We ran HSE06+D3 on monoclinic TlGaSe2 [C2/c] (remark: D3 may have made this false; it relaxed far from the starting structure) and found that its calculated Eg (direct) is 2.03 eV.
We ran G0W0 from PBE on Ag2GeIn2Se6 [Cc] (on the r2SCAN+rVV10 structure) and found that its calculated band gap Eg is 1.26 eV. When it is measured, the band gap is 1.62 eV (100 K, optical absorption edge).
We ran HSE06+D3 on chalcopyrite lithium indium telluride and found that its calculated band gap Eg is 2.47 eV. In the lab, it shows a band gap of 1.46 eV (chalcopyrite).
When CdI2-type iron(II) iodide is calculated with HSEsol, the calculated Eg (direct) is 2.90 eV.
When F2S3SnSr2 [Pnma] is calculated with HSEsol, the calculated Eg (direct) is 3.21 eV.
When Ba2In2Se5 [Pbca] is calculated with r2SCAN, the atomisation energy per atom is 3.91 eV/atom.
We ran AM05 on cotunnite-type barium bromide and found that its calculated band gap Eg is 4.36 eV.
When NdTe2 [P4/nmm] is calculated with r2SCAN+rVV10, the formation enthalpy is -1.49 eV/atom.
When lawrencite (ferrous chloride) is calculated with PBE0 (remark: of the electrons alone, at long wavelengths), the refractive index is 1.71 and the birefringence is 0.254. In the lab, FeCl2 (R-3m) shows a refractive index of 1.567 (lawrencite, at 589 nm).
When SrMn2As2 [P-3m1] is calculated with r2SCAN, the formation enthalpy is -0.93 eV/atom.
When zircon-type ytterbium phosphate is calculated with r2SCANh, the formation enthalpy is -3.18 eV/atom. As measured, it has a formation enthalpy of -3.346 eV/atom (powder, 298 K, oxide-melt drop solution calorimetry).
We ran r2SCAN on Au2Ti [I4/mmm] and found that its formation enthalpy is -0.48 eV/atom.
When L12 FePt3 is calculated with LAK, the formation enthalpy is -0.32 eV/atom. Experimentally, it has a formation enthalpy of -82.78 kJ/mol (high-temperature direct synthesis calorimetry).
When NaBa4Sb3O12 [Im-3m] is calculated with PBE+D3, the lattice parameter a is 8.329 Å. In experiments on NaBa4Sb3O12 (Im-3m), a = 8.221 Å (cubic).
We ran LDA on half-Heusler BiGdPd and found that its lattice parameter a is 6.598 Å. Measurements on it find a = 6.691 Å (300 K, powder X-ray diffraction).
We ran LAK on bixbyite In2O3 [Ia-3] and found that its incompressibility is 163 GPa. Measurements on it find a bulk modulus of 184 GPa (powder, synchrotron XRD in diamond anvil cell at room temperature).